revTPSS gives Nd5Ir3 (space group P4/ncc, #130) (remark: 4f levels left out) a computed band gap of 0.00 eV.
HSE06+D3 gives K2GeAs2 (space group Ibam, #72) a computed band gap of 1.60 eV.
HSE06 gives NiGeO3 (space group R-3, #148) a computed band gap of 4.85 eV.
HSE06 gives Cd(C4H3O2N2)Cl·H2O (space group P21/c) a computed band gap of 4.99 eV.
r2SCAN+rVV10 gives CaCr2F12 (space group R-3) a computed band gap of 0.51 eV.
r²SCAN predicts that Zr5Pb3S (space group P63/mcm, #193) has a computed band gap of 0.00 eV.
r²SCAN gives PbHo2Te4 (space group P2/m, #10) (remark: 4f levels left out) a computed band gap of 1.44 eV.
HSE06+D3 gives zinc hexathiohypodiphosphate (space group C2/m, #12) a computed band gap of 3.30 eV. In the lab, it shows a band gap of 3.4 eV.
HSE06 gives BaZrTe3 (space group Pnma, #62) a computed band gap of 0.32 eV.
HSE06 gives SmBiO4 (space group C2/c, #15) (remark: 4f levels left out) a computed band gap of 2.24 eV.
r2SCAN+rVV10 predicts that Rb2Ca2Si2O7 (space group P-31m, #162) has a computed band gap of 5.83 eV.
HSE06 predicts that NaLuS2 (space group R-3m) has a computed band gap of 3.28 eV.
HSE06 gives Sm3WO6(BO3) (space group P63) (remark: 4f levels left out) a computed band gap of 4.89 eV.
HSE06 gives Ga10Ge2O19 (space group Pm, #6) a computed band gap of 3.78 eV.
DD-RSH-CAM with spin-orbit coupling gives cadmium metagermanate (space group C2/c, #15) a computed band gap of 4.81 eV.
HSE06 predicts that Cu2GaAlSe4 (space group I-4, #82) has a computed band gap of 1.78 eV. As measured, CuAl0.5Ga0.5Se2 (alloy) has a band gap of 2.21 eV (single crystal, 10 K, from A exciton series, wavelength-modulated reflectivity).
r²SCAN predicts that ScGa2 (space group Cmmm) has a computed band gap of 0.00 eV.
r²SCAN predicts that L12 Pt3Pb has a computed band gap of 0.00 eV.
r2SCAN+rVV10 predicts that ZnIn2TeS3 (space group P2/m, #10) has a computed band gap of 1.27 eV.
HSE06 predicts that BiGaO3 (space group R3c, #161) has a computed band gap of 4.29 eV.
HSE06 gives Ba2BiTaO6 (space group C2/m) a computed band gap of 3.54 eV. Experiment gives Ba2BiTaO6 (R-3) a band gap of 3.2 eV (film, 40 nm, optical absorption).
r2SCAN+rVV10 predicts that Cu2CrSe4 (space group P-42m) has a computed band gap of 0.19 eV.
HSE06 predicts that Ag8Mg3Ga4NbF28 (space group P1) has a computed band gap of 2.44 eV.
HSE06 gives Li2Cd2O3 (space group C2/m) a computed band gap of 1.64 eV.
HSE06 gives Na2TiP2 (space group Ibam, #72) a computed band gap of 0.90 eV.
r2SCAN+rVV10 predicts that KGd2CuSe4 (space group Cmcm) has a computed band gap of 1.08 eV.
r2SCANh predicts that Hg8Zn7TiO16 (space group C2/m, #12) has a computed band gap of 0.00 eV.
r²SCAN predicts that Co8Ir (space group I4/mmm, #139) has a computed band gap of 0.00 eV.
r²SCAN predicts that Ca2AuGa5 (space group Amm2, #38) has a computed band gap of 0.00 eV.
HSE06 gives Ca3MgSe4 (space group Cmmm, #65) a computed band gap of 3.11 eV.
DD-r2SCANH with spin-orbit coupling predicts that ordered Sb2Se1.5S1.5 (space group P21/m, #11) has a computed band gap of 1.48 eV. As measured, Sb2Se1.5S1.5 (alloy, Pnma) has a band gap of 1.33 eV (nanostructure, optical absorption).
HSE06 predicts that Ga2Al4O9 (space group P-3c1, #165) has a computed band gap of 6.67 eV.